LaRhAs in I4_1md, no. 109 was studied in DFT-r2SCAN, where its a-axis lattice constant equals 4.207 angstrom, its c lattice constant equals 14.94 angstrom, its ρ equals 7.955 g/cc, its mean distance to the closest neighbouring atom equals 2.707 angstrom, its shortest bond length from Rh to its first coordination sphere equals 2.455 angstrom and its longest Rh bond length in the first coordination shell equals 2.470 angstrom. When LaRhAs (I41md) is measured, a = 4.187, c = 14.95 Å (diffraction).
Pt2CuGa2 in P-3m1, no. 164 was studied in TM (remark: doubtful: the cell isn't fully relaxed), where its average volume per atom equals 15.6 A^3/atom.
La2YAlO6 in R-3, no. 148 was studied in DFT-HSE06, where its calculated Eg equals 6.20 eV.
Within optB88-vdW, IrPtCuAl in Pmmm, no. 47 is found to have a calculated Eg of 0.00 eV.